DFT results

r2SCAN+D3(BJ) gives C<sub>24</sub>H<sub>16</sub>S<sub>2</sub> (space group P2<sub>1</sub>/c, #14) (at a pressure of 0.5 GPa) an average volume per atom of 9.2 Å³ per atom. Experimentally, C24H16S2 (P21/c) at ambient pressure has a volume of 10.14 Å³/atom (293 K, diffraction). r2SCAN gives BaSrZr<sub>2</sub>As<sub>4</sub>O<sub>16</sub> (space group C2/m, #12) an average volume per atom of 15.5 Å³ per atom. HSE06 predicts that Ta<sub>4</sub>CoW<sub>5</sub> (space group P4/mmm, #123) has an average volume per atom of 16.2 Å³ per atom. vdW-DF2 predicts that ZnIn2Se4 (space group R3m) (+2% biaxial strain in the (0001) plane) has an average volume per atom of 30.9 Å³ per atom. Measurements on unstrained ZnIn2Se4 (I-4) find a volume of 26.60 Å³/atom (diffraction). r2SCAN+D3(BJ) predicts that V<sub>5</sub>S<sub>4</sub>Se<sub>6</sub> (space group P3m1, #156) (-3.6% [1-100] uniaxial strain) has an average volume per atom of 18.2 Å³ per atom. OFR2 predicts that WAu<sub>3</sub> (space group Pmmn, #59) (+0.75% [010] uniaxial strain) has an average volume per atom of 16.7 Å³ per atom. PBEsol predicts that BaGe<sub>3</sub>Te<sub>4</sub> (space group Pm, #6) (+1.5% equibiaxial strain in (100)) has an average volume per atom of 30.5 Å³ per atom. PBEsol predicts that Hf<sub>3</sub>Ru (space group Pm-3n, #223) has an average volume per atom of 18.7 Å³ per atom. PET-MAD-S 1.6 (machine-learned potential) gives Nb<sub>3</sub>CrC<sub>3</sub> (space group R3m, #160) (-0.75% equibiaxial strain in (0001)) an average volume per atom of 11.5 Å³ per atom. HSE06+D3 gives 2H beta-gallium selenide (+2% [11-20] uniaxial strain) an average volume per atom of 25.4 Å³ per atom. As measured, unstrained GaSe (P63/mmc) has a volume of 24.13 Å³/atom (diffraction). PBEsol gives triiron boride (space group I-42m, #121) (+3% equibiaxial strain in (001)) an average volume per atom of 9.6 Å³ per atom. optPBE-vdW predicts that Sr<sub>4</sub>Ga<sub>3</sub>Si (space group Pmm2, #25) has an average volume per atom of 30.6 Å³ per atom. MS1 gives HfSn2GeO8 (space group Cmmm) an average volume per atom of 11.6 Å³ per atom. HSE06 predicts that ZnGaSnBi<sub>3</sub> (space group Imm2, #44) has an average volume per atom of 34.0 Å³ per atom. r2SCAN predicts that La<sub>2</sub>MnCuSi<sub>4</sub> (space group Amm2, #38) has an average volume per atom of 19.3 Å³ per atom. LDA gives Bi<sub>4</sub>S<sub>3</sub>Te<sub>3</sub> (space group R3m, #160) an average volume per atom of 28.3 Å³ per atom.